First-principles data

Formula & Space group & System & Method & Result & experiment \\
\hline
Si3GeO8 & C2 & - & DFT (PBEsol) & crystallographic density Dx 2.668 g/cm³; average nearest-neighbor distance ⟨dNN⟩ 1.633 Å; a-axis length 7.115 Å; lattice parameter b 7.110 Å; cell parameter along the c axis 7.011 Å; conventional unit cell angle β 90.26 ° & - \\
Y3Sc2InN6 & C2/m & +3.6% uniaxial strain along [010] & DFT (PBEsol) & total energy per atom referenced to zero strain 13.27 meV per atom; applied uniaxial stress (σ > 0 for tension) 8.534 GPa & - \\
beta-gallium(II) sulfide & - & -1.5% uniaxial strain along [0001] & r2SCAN+D3(BJ) & cell volume per atom 21.2 A^3/atom & unstrained GaS (P63/mmc): volume = 21.57 Å³/atom (diffraction) \\
SrAl2 & I41/amd & - & hybrid DFT (HSE06) & ΔHf -0.23 eV/atom & - \\